First-principles data

crystal, symmetry, system, theory, remark, result, observed
4H-zinc monosulfide, -, uniaxial [11-20] strain of -2.4%, vdW-DF3-opt2, -, "energy relative to the unstrained cell 3.737 meV/atom; uniaxial stress, positive in tension -2.252 GPa", -
MgTiRhAl, F-43m, -, DFT-PBEsol, -, elastic constant C44 103.9 GPa; Poisson's ratio (Hill average) 0.300; longitudinal speed of sound in a polycrystal 6.340 km/s; transverse speed of sound in a polycrystal 3.389 km/s; elastic Debye temperature 457.9 K, -
HfZrTi2As2, No. 107, pressure: 10 GPa, DFT (r2SCAN), -, volume 16.5 Å³/atom, -
BaSr3Cl4F4, I4mm, -, DFT (r2SCAN), without LO-TO splitting, highest zone-center phonon frequency 268 cm-1, -
SrBiSe3, No. 12, -, WC, doubtful: it includes the strain energy of another functional's geometry, formation energy -0.90 eV/atom, -
A15 trichromium silicide, -, -, DFT-PBEsol, without LO-TO splitting, highest zone-center phonon frequency 426 cm-1, -
HfTi2Mg, P4/mmm, -, DFT-PBEsol, -, shear modulus (Hill average) 48.69 GPa; Young's modulus (Hill average) 124.4 GPa; elastic constant C11 143.9 GPa; elastic constant C12 68.27 GPa; elastic constant C13 67.68 GPa; elastic constant C33 141.4 GPa, -
Pb3ZnSnTe5, R3m, on the lattice of Pb3CdSnTe5, DFT (r2SCAN), without LO-TO splitting, highest zone-center phonon frequency 126 cm-1, -
Sn2Ge4SiC, No. 42, uniaxial [001] strain of +0.8%, GFN1-xTB (tight binding), -, volume 22.1 Å³/atom, -
defect chalcopyrite cadmium selenogallate, No. 82, -, DFT-PBEsol, -, volume 25.3 Å³/atom, volume = 25.28 Å³/atom (diffraction)
Ba2Y2Ag2S2Te3Se, No. 8, -, DFT-PBEsol, -, volume 27.2 Å³/atom, -
HgZnSe2, No. 26, -, DFT (r2SCAN), -, hole mass (harmonic mean over directions) 0.132 m_e, -
Ca2AgAl7, P-4m2, -, DFT (r2SCAN), -, formation energy -0.26 eV/atom, -
γ-copper monobromide, No. 216, -, MS0, -, volume 22.6 Å³/atom, volume = 23.03 Å³/atom (diffraction)
Bi3AsS3Te3, Pm, -, rVV10, doubtful: the gap is so narrow that the bands may be inverted, mean electron effective mass 0.27 m_e, -
Nb4Se3S, P-6m2, at 10 GPa, DFT (r2SCAN), -, change in volume -5.660 %, -